[DFT-PBEsol] Sc5PdGa4 (P4/mmm), (110) surface, 4.7 Å film: DOS within ~0.2 eV of EF = 1.115 states/eV per atom
[DFT (r2SCAN)] ordered Mg0.25Cd0.75S0.75Se0.25 (P3m1, no. 156), neutral missing Cd atom (VCd) (site 3 of 3), 32-atom host supercell (remark: doubtful): net magnetic moment of the simulation cell (spin only) = 0.111 μ_B, highest spin moment of any atom = 0.042 μ_B
[DFT-PBEsol] palmierite-type strontium orthovanadate, Nb substituting for vanadium (Nb_V), 1-in-4 replacement: theoretical largest eigenvalue gap in the neighborhood of the Fermi level = 3.687 eV, theoretical energy gap between occupied and unoccupied states = 3.687 eV; vs observed: undoped Sr3V2O8 (R-3m): band gap 3.45 eV (powder, 295 K, UV-visible diffuse reflectance)
[DFT-PBEsol] Cd6Hg2PS7 (Amm2), close pair: highest spin moment of any atom = 0.000 μ_B
[AM05] TaAlN2 (P3m1), (11-20) surface, 6.2 Å film: EA = 3.11 eV
[DFT-PBEsol] ZnCu2Ag12 (Immm, no. 71): enthalpy of formation = 0.03 eV atom⁻¹
[BLYP] CaPtAl4 (P2_1/m, no. 11), In substituting for Al (InAl) (4-fold site), 1-in-16 replacement: DOS within ~0.4 eV of EF = 0.331 states/eV per atom
[DFT-PBEsol] TiMo2Al2, (100) film, about 10 Å thick (on the ordered crystal's own axes), with Pt for the outermost Al: work function = 4.44 eV
[hybrid DFT (HSE06)] ordered Cd0.6Zn0.4S (Imm2, no. 44), (100) facet, 5.9 Å thick film: surface energy γ = 0.44 J m⁻²
[v2-sregTM] L21 Co2FeAl: DOS within ~0.4 eV of EF = 0.272 states/eV per atom, spin polarization near the Fermi level = 50.71 %, highest spin moment of any atom = 2.748 μ_B; vs observed: CoFe0.5Al0.5 (Pm-3m): ordered moment 2.68 μB (film, 10 nm, for Fe, 300 K, XMCD sum rules)
[DFT (r2SCAN)] CoAuCu4Sn6 (C2/m, no. 12), (100) facet, 12.5 Å thick film: work function = 4.54 eV
[DFT (r2SCAN)] Ca3SbBr3 (Pm-3m, no. 221): me* = 0.42 m₀